Simulation summary

- Fe₂LaNSi₂ (Cmmm): PBEsol (remark: not the ground state) density 6.573 g/cm³, mean distance to the nearest neighbour 2.223 Å, lattice constant a 5.515 Å, lattice constant b 5.612 Å, lattice constant c 5.237 Å, mean distance from the Fe site to its 2 nearest neighbours 1.967 Å
- hafnium lead oxide Hf₃PbO (Cmcm), -2% (010) biaxial strain: r2SCAN lattice constant a 3.198 Å, lattice constant b 11.87 Å, lattice constant c 9.345 Å, density 14.20 g/cm³, mean distance to the nearest neighbour 2.390 Å, shortest distance from Hf to its first shell of neighbours 2.210 Å
- PdAu2In6 (C2/m), Immm order: r2SCAN lattice constant a 7.986 Å, lattice constant b 13.77 Å, lattice constant c 4.596 Å, density 9.536 g/cm³, mean distance to the nearest neighbour 2.784 Å
- Be2Ge2P3As (C2): HSE06 formation energy -0.32 eV/atom
- SeSnTe (P3̄m1): rev-vdW-DF2 formation energy -0.10 eV/atom
- perovskite CdO₃Ti (Pnma), [001] axis strained uniaxially by +1.6%: WC calculated smallest direct gap 2.171 eV [measured: unstrained CdO3Ti (Pnma): band gap = 2.8 eV (powder, diffuse reflectance)]
- ordered GeTe₀.₅S₁.₅ (C2), [010] axis strained uniaxially by -1%: HSEsol onset of strong absorption (10 per μm) 3.068 eV, reflectance at 589 nm 21.38 %, refractive index at 589 nm 2.720, extinction coefficient at 589 nm 0.000, refractive index at 193 nm 2.043, extinction coefficient at 193 nm 1.889
- intermetallic CoNi₂Cu₃Al₆ (Pm), +3% (001) biaxial strain: r2SCAN magnetic moment 0.07 μB/atom
- intermetallic Ba₃Mg₃CdAu₄ (Cm): PBEsol calculated band gap 0.00 eV
- intermetallic Cu₄CoAl₅ (P4/mmm): rMS-RPBEl magnetic moment 0.08 μB/atom
- Au2ClF3 (C2), +1.8% shear strain between [001] and [010]: HSE06+D3(BJ) calculated smallest direct gap 0.601 eV
- MnCo2Ge (Fm-3m), +0.8% biaxial strain in the (001) plane: PBEsol density of states within about 0.2 eV of the Fermi level 0.320 states/eV per atom, mean Fermi velocity 5.035 10⁵ m/s, spin polarisation near the Fermi level 96.54 %, largest spin moment on one atom 3.001 μB, energy relative to the unstrained cell 1.202 meV/atom, mean in-plane stress, positive in tension 2.161 GPa [measured: unstrained MnCo2Ge (L21, Fm-3m): ordered moment = 3.6 μB (for Mn)]
- yttrium iridium aluminum boride Y₂Ir₆Al₃B (P6̄m2): optB88-vdW density of states within about 0.4 eV of the Fermi level 0.487 states/eV per atom
- tin selenide Sn₂Se (P6₃/mmc): PBEsol bulk modulus 51 GPa
- Bi2Ir2O7 (Fd-3m), +0.75% biaxial strain in the (111) plane: LDA density of states within about 0.4 eV of the Fermi level 0.348 states/eV per atom
- Cd2HgZn2Te5 (R3m): PBEsol formation energy -0.32 eV/atom
- LuBiC3N6 (R3), +2% biaxial strain in the (0001) plane, other dimensions held: r2SCAN (remark: doubtful) hole mass (harmonic mean over directions) 1.680 m_e
- CSi (P6₃/mmc): PET-MAD-S 1.6 (machine-learned potential) (remark: doubtful: it includes the strain energy of another functional's geometry) formation energy 0.19 eV/atom [measured: CSi (cubic, beta, F-43m): formation enthalpy = -65.3 kJ/mol (298.15 K)]
- intermetallic ReWCr₁₀ (P1̄): r2SCAN volume 12.1 Å³/atom
- lithium tantalum oxide Li₂TaO₃ (C2/m), Immm atomic arrangement: PBEsol volume 9.1 Å³/atom
- cesium sodium arsenide CsNa₂As (Pmmn): PBEsol volume 33.0 Å³/atom
- intermetallic MnRuNi₂Al₄ (P4/mmm): PBEsol+SOC density of states within about 0.2 eV of the Fermi level 0.519 states/eV per atom, largest spin moment on one atom 2.232 μB, largest orbital moment on one atom, in size 0.052 μB
- hcp Lu, [112̄0] axis strained uniaxially by +1.5%: HSE06 lowest optical phonon at the zone centre (negative if imaginary) 65.09 cm⁻¹
- Ga₂SeTe₂ (Imm2), [100] axis strained uniaxially by +1.5%: r2SCAN volume 30.5 Å³/atom